Simulation summary

- α-Na2IrO3: HSEsol volume 11.0 Å³ per atom
- monoclinic ZnAs2, at the r²SCAN equilibrium geometry: r²SCANh theoretical band gap 0.95 eV [experimental value: band gap 1.05 eV (monoclinic, exciton optical spectroscopy)]
- Li2GeO3 (Cmc21, orthorhombic): vdW-DF2 elastic constant C33 136 GPa, elastic constant C44 48.8 GPa, elastic constant C66 37.3 GPa
- SrZrO3 (Pnma): rVV10 energy of formation -3.53 eV per atom [experimental value: formation enthalpy -1767.3 kJ/mol (298 K)]
- NaVSi2O6 (C2/c): RPBE elastic constant C33 243 GPa, elastic constant C44 59.9 GPa, elastic constant C66 81.7 GPa
- fluorite-type BaF2: r²SCAN+rVV10 lattice constant a 6.163 Å [experimental value: a = 6.2 Å]
- Cd12Ge17B8O58 (P-4, tetragonal): HSEsol theoretical band gap 3.89 eV [experimental value: Cd12Ge17B8O58 (phase not stated): band gap 4.27 eV (powder)]
- A15 V3Ge: LDA bulk modulus 216 GPa [experimental value: bulk modulus 176.7 GPa (A15, 4 K, adiabatic)]
- cubic CdF2: AM05 isotropic shear modulus 29.2 GPa, isotropic Young's modulus 79.9 GPa, isotropic Poisson's ratio 0.369, elastic constant C11 176 GPa, elastic constant C12 64.5 GPa, elastic constant C13 64.5 GPa [experimental value: shear modulus 33 GPa, Poisson's ratio 0.358 (fluorite, 295 K, Hill average of single-crystal constants, ultrasonic pulse), C11 184 GPa (fluorite, single crystal, 295 K), C12 67 GPa (cubic)]
- wittichenite (BiCu3S3): PBE energy of formation -0.21 eV per atom [experimental value: formation enthalpy -210 kJ/mol (at 298 K, by electromotive force measurements)]
- zinc blende MnS: PBE+D3 (remark: D3 may have made this false) energy of formation -0.74 eV per atom [experimental value: formation enthalpy -47.6 kcal/mol (β, sphalerite, 298 K)]
- orthorhombic LaInO3 (Pnma): HSE06 lattice constant a 5.939 Å, lattice constant b 8.240 Å, lattice constant c 5.712 Å [experimental value: a = 5.94, b = 8.216, c = 5.723 Å (295 K, diffraction, on the paper's own axes)]